MoBO4 in I41/amd / r²SCAN+U / average volume per atom: 8.9 Å3/atom
CsAsF4 in P21 / DFT (r2SCAN) / average volume per atom: 20.2 Å3/atom [experiment: volume 21.10 Å³/atom (diffraction)]
K3UO2F5 in I4_1/a / DFT (r2SCAN) / average volume per atom: 17.1 Å3/atom [experiment: volume 17.32 Å³/atom (diffraction)]
SrCrO3 in P4/mmm / DFT (r2SCAN) / average volume per atom: 11.1 Å3/atom
Pd6As2Se11 in P1 / DFT (r2SCAN) / average volume per atom: 25.9 Å3/atom
CoCrVO5 in C2/c / PBE+U / average volume per atom: 12.2 Å3/atom
LiPtAs in P4/nmm / DFT (r2SCAN) / average volume per atom: 16.5 Å3/atom
Sm3AgC in Pm-3m / DFT (r2SCAN) / average volume per atom: 25.2 Å3/atom
ThNi2Si in Cmcm / DFT (r2SCAN) / average volume per atom: 16.6 Å3/atom
Cr4Rh3Ge in P4/mmm / DFT (PBE) / average volume per atom: 13.5 Å3/atom
K3Zn(NO3)Cl4 in Pnma / r²SCAN+rVV10 / average volume per atom: 21.4 Å3/atom [experiment: volume 22.64 Å³/atom (293 K, diffraction)]
TlAgHfSe3 in Cmcm / DFT (r2SCAN) / average volume per atom: 25.1 Å3/atom
Cu3(SeO3)2Cl2 in C2/m / r²SCAN+rVV10 / average volume per atom: 15.0 Å3/atom [experiment: volume 15.19 Å³/atom (292 K, diffraction)]
Ti3N3Br2Cl in Pmm2 / r²SCAN+D3 / average volume per atom: 17.6 Å3/atom
ThPtGe in I41md, no spin / DFT (r2SCAN) / average volume per atom: 22.1 Å3/atom
MoOs3Si2 in P4/mmm / DFT (r2SCAN) / average volume per atom: 13.4 Å3/atom
MgNiIn2 in Cmcm / DFT (r2SCAN) / average volume per atom: 19.1 Å3/atom
LiSO3F in C2/m / rev-vdW-DF2 / average volume per atom: 13.0 Å3/atom [experiment: volume 13.50 Å³/atom (diffraction)]
Rb2K2OF2 in Cmmm / DFT (r2SCAN) / average volume per atom: 24.1 Å3/atom
BaRu2O5F2 in C2 / hybrid DFT (HSE06) / average volume per atom: 13.8 Å3/atom
PtGaAl in Cmm2 / DFT (r2SCAN) / average volume per atom: 16.9 Å3/atom
Gd4C2H2Se in R-3m / hybrid DFT (HSE06) / average volume per atom: 17.5 Å3/atom
Li4Sn in R-3m / DFT (r2SCAN) / average volume per atom: 18.0 Å3/atom
AlMoO3 in R-3 / DFT (r2SCAN) / average volume per atom: 9.7 Å3/atom